Calculated properties

Hf4ZrC2N3 (Imm2), +3% biaxial strain in the (001) plane by PBE -> unit cell dimension a 3.349 Å, cell length b 4.725 Å, c-axis length 16.00 Å, mass per unit volume 11.43 g cm⁻³, average nearest-neighbour interatomic distance 2.297 Å, minimum first-shell distance around N 2.273 Å
EuInF$_{5}$ (P2$_{1}$2$_{1}$2$_{1}$, No. 19) by PBE+U -> unit cell dimension a 4.886 Å, cell length b 7.188 Å, c-axis length 12.58 Å
Co$_{2}$AgAl$_{3}$ (Cm, No. 8), at 1.5 GPa by PBE -> unit cell dimension a 9.174 Å, cell length b 2.820 Å, c-axis length 6.537 Å, mass per unit volume 6.302 g cm⁻³, average nearest-neighbour interatomic distance 2.456 Å, minimum first-shell distance around Ag 2.518 Å
orthorhombic LaScO3 (Pnma), +2.4% biaxial strain in the (001) plane by PBE -> unit cell dimension a 5.978 Å, cell length b 8.341 Å, c-axis length 5.591 Å, mass per unit volume 5.524 g cm⁻³, average nearest-neighbour interatomic distance 2.182 Å, minimum first-shell distance around La 2.388 Å; vs observed: LaScO3 (Pnma): a = 5.791, b = 8.095, c = 5.68 Å (diffraction, on the paper's own axes); unstrained LaScO3 (perovskite, Pnma): density 5.786 g/cm³ (from unit-cell volume)